Simulation summary

| compound | symmetry | theory | result | experiment |
|---|---|---|---|---|
| MgSnN2 | Fd-3m | HSE | computed band gap 3.2 eV | MgSnN2 (alloy, Fm-3m): band gap = 2.3 eV |
| CuAl$_{3}$O$_{6}$ | #146 | r²SCAN | E$_{f}$ -2.6 eV per atom | - |
| Rh6Pd2Zn6Te | P-4m2 | r²SCAN | bulk modulus B$_{0}$ 174 GPa | - |
| LaHf$_{2}$Ir$_{2}$(104) | #139 | r²SCAN | specific surface energy 1.6 J/m2 | - |
| La$_{2}$Si$_{2}$O$_{7}$ | #11 | r²SCAN | bulk modulus B$_{0}$ 101 GPa | - |
| MnNi$_{3}$ | #194 | r2SCAN, from the Fermi surface | ⟨ω$_{p}$⟩ 5.38 eV | - |
| Tl$_{12}$Si$_{5}$O$_{16}$ | #217 | r²SCAN | magnetization M 0.0 μB per atom | - |
| Zr$_{4}$Co$_{2}$N | #227 | r²SCAN | bulk modulus B$_{0}$ 153 GPa | - |
| CsYCu$_{2}$OI$_{4}$ | #10 | r²SCAN | computed minimum direct band gap 2.13 eV | - |
| Rb$_{4}$SrGd$_{2}$ThO$_{8}$ | #12 | r2SCAN+rVV10 | mass density 6.27 g cm⁻³; formation energy with respect to competing phases 6 meV/atom; E$_{coh}$ 5.57 eV per atom | - |
| beta-NaFeO2-type ZnGeN$_{2}$(100) | - | r²SCAN | specific surface energy 1.8 J/m2 | - |
| KLiBaCaH$_{6}$ | #216 | DD-RSH-CAM with spin-orbit coupling | computed excess of the smallest direct bandgap over the fundamental bandgap at the DD-RSH-CAM level 0.03 eV | - |